With DFT-LDA, we obtain for K2SeSO8 (P1) (remark: doubtful: it includes the strain energy of another functional's geometry) an E_form of -1.51 eV/atom. With optB88-vdW, we obtain for rhombohedral ZnScAsSe (#160) (remark: without LO-TO splitting) a maximum zone-center phonon frequency (no LO-TO splitting) of 268 cm-1. Calculations on triclinic AgCdVSO3 (#1) with r2SCAN meta-GGA yield an E_form of -1.46 eV/atom. Calculations on tetragonal SiGe7 (#115) (pressurized to 8 GPa) with DFT-LDA yield a V/N of 20.0 Å3/atom. With HSE06 hybrid DFT, we obtain for tetragonal hafnium gallium selenide HfGaSe (#129) an E_form of -0.96 eV/atom. With AM05, we obtain for orthorhombic TeSeO4 (#20) (remark: doubtful) an average electron effective mass of 2.06 mₑ. With rev-vdW-DF2, we obtain for trigonal LiI (lithium iodide) (#164) (uniaxial strain ε = -1% along [1-100]) (remark: without LO-TO splitting) a maximum zone-center phonon frequency (no LO-TO splitting) of 300 cm-1. Experiment gives LiI (Fm-3m) a highest zone-centre phonon of 144 cm⁻¹ (film, far-infrared transmission). With HISS+SOC, we obtain for trigonal barium hafnium tin oxide Ba3Hf2SnO9 (#164) (cell parameters taken from Ba3Ti2SnO9) a calculated smallest direct gap of 7.190 eV. Calculations on tetragonal lanthanum yttrium scandium antimonide La3YSc4Sb4 (#107) (+5.4% [001]/[100] shear strain) with DFT (PBEsol) yield a density of states N(E) averaged over approximately EF ± 0.4 eV of 1.160 states/eV per atom, an energy difference ΔE with respect to the unstrained lattice of 7.091 meV atom⁻¹ and a shear stress of 1.484 GPa. With OFR2, we obtain for tetragonal Ti-Nb-Ru compound TiNbRu2 (#123) an E_form of -0.48 eV/atom. Calculations on SrMgCu2As2 (P-3m1) with DFT (PBEsol) yield a V/N of 18.6 Å3/atom. With PET-OMAD-S (machine-learned potential), we obtain for tetragonal Nb-W compound NbW (#129) a bulk modulus K of 211 GPa. With r2SCAN meta-GGA, we obtain for MnP-type palladium monosilicide (uniaxial strain ε = -1.2% along [001]) a wavenumber of the lowest-lying optical phonon at the Brillouin zone centre (negative if imaginary) of 86.20 cm-1. Calculations on L12 TaIr3 (pressurized to 2 GPa) with HSE06 hybrid DFT yield a wavenumber of the lowest-lying optical phonon at the Brillouin zone centre (negative if imaginary) of 130.2 cm-1. Calculations on rhombohedral GaAl2B2P5 (#160) with DFT-LDA (remark: doubtful: it includes the strain energy of another functional's geometry) yield an E_form of -0.26 eV/atom. With r2SCAN meta-GGA, we obtain for trigonal strontium titanium tin oxide Sr3TiSn2O9 (#164) (remark: doubtful) a directionally averaged hole effective mass (harmonic mean) of 1.097 mₑ. Calculations on monoclinic LiSePS (#6) with DFT (PBEsol) yield a density of 3.362 g/cm^3, a mean nearest-neighbour distance of 2.283 Å, a lattice parameter along the a axis of 3.738 Å, a length of lattice vector b of 3.592 Å, a unit-cell parameter c of 5.493 Å and a conventional unit-cell parameter β of 93.91 degrees. Calculations on orthorhombic W-Cu-Al compound WCu3Al4 (#65) with HSE12s+SOC yield a calculated E_gap of 0.00 eV. Calculations on trigonal palladium platinum silver sulfide Pd3PtAg2S6 (#164) (pressurized to 16 GPa) with B1WC yield a V/N of 15.5 Å3/atom. Calculations on cubic iron niobium fluoride FeNbF6 (#225) with DFT-LDA yield an E_form of -2.83 eV/atom. With r2SCAN+D3(BJ)-ATM, we obtain for orthorhombic SrSnO3 (strontium stannate) (#74) (+6.75% [001]/[100] shear strain) an energy difference ΔE with respect to the unstrained lattice of 10.40 meV atom⁻¹ and a shear stress of 4.157 GPa. With evGW0@r2SCAN, we obtain for trigonal IrSF (#156) a calculated smallest direct gap of 3.244 eV. With SevenNet-0 (machine-learned potential), we obtain for orthorhombic TaSi2 (tantalum disilicide) (#70) a V/N of 14.8 Å3/atom. Experiment gives TaSi2 (P6422) a volume of 14.47 Å³/atom (diffraction). With DFT (PBEsol), we obtain for monoclinic Ac4N2O2BrCl (#8) an E_form of -2.39 eV/atom. Calculations on Si5C3 (Amm2) (at 12 GPa) with PBEsol+D3(BJ) yield a density of states N(E) averaged over approximately EF ± 0.2 eV of 0.271 states/eV per atom. With DFT (PBEsol), we obtain for trigonal lanthanum zirconium nitride La2ZrN3 (#164) an elastic stiffness coefficient c33 of 331.4 GPa, an elastic stiffness coefficient c44 of 110.3 GPa, a direction-averaged Drude plasma frequency of 4.749 eV, a basal-plane Drude plasma energy ħω_p of 4.830 eV, an ωp ∥ c of 4.581 eV and an orientationally averaged ρλ figure of merit of 16.61 10⁻¹⁶ Ω m². With SevenNet-0 (machine-learned potential), we obtain for orthorhombic Pb3TeO4I2 (#38) (remark: without LO-TO splitting) a maximum zone-center phonon frequency (no LO-TO splitting) of 511 cm-1. With r2SCAN meta-GGA, we obtain for In3GaAlN5 (R3m) a density of 6.204 g/cm^3, a mean nearest-neighbour distance of 2.024 Å, a lattice parameter along the a axis of 3.369 Å, a unit-cell parameter c of 41.77 Å and an avg. NN distance at the N site (4 neighbors) of 2.074 Å. With HSE06 hybrid DFT, we obtain for trigonal mercury zinc telluride HgZn2Te3 (#156) (+1.2% [1-100]/[11-20] shear strain) a calculated E_gap of 1.04 eV. Calculations on CsRb5C2O6F2 (Pm) with r2SCAN meta-GGA yield an avg. NN distance at the Cs site (8 neighbors) of 3.074 Å. With PET-OMAD-S+D3(BJ) (machine-learned potential), we obtain for rhombohedral Bi2Se3 (R-3m) a wavenumber of the lowest-lying optical phonon at the Brillouin zone centre (negative if imaginary) of 45.64 cm-1. With HSE06 hybrid DFT, we obtain for tetragonal Ca-Ti-Pt compound CaTi2Pt2 (#139) a calculated E_gap of 0.00 eV.